Computed values

According to DD-RSH-CAM, a neutral Cd interstitial in BaCaCdSb2 (Cmc21) (30-atom cell) has a theoretical widest DOS gap near the Fermi level E<sub>F</sub> of 0.311 eV and a theoretical ε(lowest unoccupied) − ε(highest occupied) of 0.311 eV. According to HSE12, a neutral Se-on-S antisite in Zn<sub>4</sub>SSe<sub>2</sub>Te (No. 82) (supercell of 32 atoms) has a theoretical widest DOS gap near the Fermi level E<sub>F</sub> of 2.674 eV and a theoretical ε(lowest unoccupied) − ε(highest occupied) of 2.674 eV. At the DFT (PBEsol) level, a Se-for-Sn substitution in ilmenite-type calcium metastannate (substituted fraction x = 1/6) shows a theoretical widest DOS gap near the Fermi level E<sub>F</sub> of 2.252 eV and a theoretical ε(lowest unoccupied) − ε(highest occupied) of 2.252 eV. In experiments on undoped CaSnO3 (R-3), the band gap is 4.4 eV (powder, optical absorption). According to hybrid DFT (HSE06), a Sb-for-Pb substitution in Pb<sub>2</sub>Ti<sub>3</sub>O<sub>8</sub> (No. 2) (substituted fraction x = 1/4) has a theoretical widest DOS gap near the Fermi level E<sub>F</sub> of 1.866 eV, a theoretical ε(lowest unoccupied) − ε(highest occupied) of 1.502 eV, a total magnetic moment per cell of 1 Bohr magnetons and a largest atomic spin magnetic moment of 0.653 Bohr magnetons. At the hybrid DFT (HSE06) level, a neutral Fe vacancy (site 2 of 3) in Ti2Fe3As2 (R3m) (28-atom cell) shows a theoretical widest DOS gap near the Fermi level E<sub>F</sub> of 0.517 eV and a theoretical ε(lowest unoccupied) − ε(highest occupied) of 0.000 eV. According to DD-RSH-CAM, Mo substituting for Nb in LiNbO2 (R3m) (1 in 13) (remark: doubtful: the run may have ended in a false, metastable or unconverged electronic or spin state) has a theoretical widest DOS gap near the Fermi level E<sub>F</sub> of 1.905 eV, a theoretical ε(lowest unoccupied) − ε(highest occupied) of 0.000 eV and a largest atomic spin magnetic moment of 0.419 Bohr magnetons. According to hybrid DFT (HSE06), MgCdZn<sub>6</sub>O<sub>8</sub> (No. 156) has a theoretical widest DOS gap near the Fermi level E<sub>F</sub> of 2.454 eV and a theoretical ε(lowest unoccupied) − ε(highest occupied) of 2.454 eV. At the LAK level, RaIn<sub>2</sub>P<sub>2</sub> (No. 194) shows a theoretical widest DOS gap near the Fermi level E<sub>F</sub> of 0.685 eV and a theoretical ε(lowest unoccupied) − ε(highest occupied) of 0.685 eV. According to TASK, a Ge-for-P substitution in SrAgP (No. 194) (substituted fraction x = 1/8) (remark: doubtful: the moment doesn't fit the electron count, so bands are partly filled on this k-mesh) has a theoretical widest DOS gap near the Fermi level E<sub>F</sub> of 0.703 eV and a theoretical ε(lowest unoccupied) − ε(highest occupied) of 0.000 eV. According to hybrid DFT (HSE06), a neutral vacancy on the Hg sublattice in Cd<sub>2</sub>HgSeTe<sub>2</sub> (No. 5) (supercell of 24 atoms) has a theoretical widest DOS gap near the Fermi level E<sub>F</sub> of 0.703 eV and a theoretical ε(lowest unoccupied) − ε(highest occupied) of 0.000 eV. At the N12-SX level, Ga<sub>3</sub>Al<sub>4</sub>N<sub>7</sub> (No. 12) shows a theoretical widest DOS gap near the Fermi level E<sub>F</sub> of 3.570 eV and a theoretical ε(lowest unoccupied) − ε(highest occupied) of 3.570 eV. At the r²SCAN+D4 level, In<sub>6</sub>AlP<sub>7</sub> (No. 160) shows a theoretical widest DOS gap near the Fermi level E<sub>F</sub> of 1.311 eV and a theoretical ε(lowest unoccupied) − ε(highest occupied) of 1.311 eV. At the DD-r²SCANH level, a N-for-O substitution (site 5 of 8) in ScAlNb<sub>2</sub>O<sub>8</sub> (No. 8) (substituted fraction x = 1/32) shows a theoretical widest DOS gap near the Fermi level E<sub>F</sub> of 3.460 eV, a theoretical ε(lowest unoccupied) − ε(highest occupied) of 3.460 eV, a total magnetic moment per cell of 1 Bohr magnetons and a largest atomic spin magnetic moment of 0.584 Bohr magnetons. At the hybrid DFT (HSE06) level, Y<sub>3</sub>Al<sub>5</sub>O<sub>12</sub> garnet shows a theoretical widest DOS gap near the Fermi level E<sub>F</sub> of 6.288 eV and a theoretical ε(lowest unoccupied) − ε(highest occupied) of 6.288 eV. When it is measured, the band gap is 8.0 eV. According to DFT (PBEsol), a neutral Zn-on-Be antisite (site 3 of 5) in Be<sub>5</sub>Zn<sub>5</sub>S<sub>8</sub>Te<sub>2</sub> (No. 8) (supercell of 40 atoms) has a theoretical widest DOS gap near the Fermi level E<sub>F</sub> of 1.026 eV and a theoretical ε(lowest unoccupied) − ε(highest occupied) of 1.026 eV. According to DFT (PBEsol), cadmium pyroborate (No. 2) has a theoretical widest DOS gap near the Fermi level E<sub>F</sub> of 2.573 eV and a theoretical ε(lowest unoccupied) − ε(highest occupied) of 2.573 eV.